DFT results

According to hybrid DFT (HSE06), zinc blende MgS has a mean atomic volume of 23 Å³ per atom. When MgS (Fm-3m) is measured, the volume is 17.61 Å³/atom (diffraction).
At the BEEF-vdW level, Fe$_3$Pt$_5$Ni$_2$ (space group P2/m) shows a mean atomic volume of 14 Å³ per atom.
At the DFT-PBEsol level, TiCo$_3$ (space group I4/mmm) shows a mean atomic volume of 11 Å³ per atom. In experiments on TiCo3 (Pm-3m), the volume is 11.80 Å³/atom (diffraction).
At the DFT (r2SCAN) level, CaTiSeO$_6$ (space group P312) shows a mean atomic volume of 12 Å³ per atom.
According to rev-vdW-DF2, CdPt$_2$Ga (space group Fmmm) has a mean atomic volume of 16 Å³ per atom.
According to GAM, Li2Pb2S3 (space group C2/m) has a mean atomic volume of 25 Å³ per atom.
At the DFT (r2SCAN) level, RhPd$_8$ (space group I4/mmm) shows a mean atomic volume of 15 Å³ per atom.
According to hybrid DFT (HSE06), MgTl2SiTeSe3 (space group Cm) has a mean atomic volume of 29 Å³ per atom.
At the PET-MAD-S 1.6 (machine-learned potential) level, In$_4$GaAs$_2$N$_3$ (space group C2/m) shows a mean atomic volume of 17 Å³ per atom.
At the DFT (r2SCAN) level, TaWIr3Co3 (space group Amm2) shows a mean atomic volume of 13 Å³ per atom.
At the DFT (r2SCAN) level, Ba$_2$ZnSn (space group P2$_1$/m) shows a mean atomic volume of 38 Å³ per atom.
At the DFT (r2SCAN) level, ZnCdGe$_2$As$_4$ (space group P1) shows a mean atomic volume of 24 Å³ per atom.
According to hybrid DFT (HSE06), Ni$_5$PtAl$_2$ (space group I4/mmm) has a mean atomic volume of 12 Å³ per atom.
According to DFT-PBEsol, Nb$_4$WGe$_3$ (space group I4/mcm) has a mean atomic volume of 16 Å³ per atom.
According to HSE03, Rb$_2$ScAlF$_4$Cl$_4$ (space group I4/mmm) has a mean atomic volume of 21 Å³ per atom.
At the r2SCAN+SOC level, MoW$_6$Al (space group C2/m) shows a mean atomic volume of 16 Å³ per atom.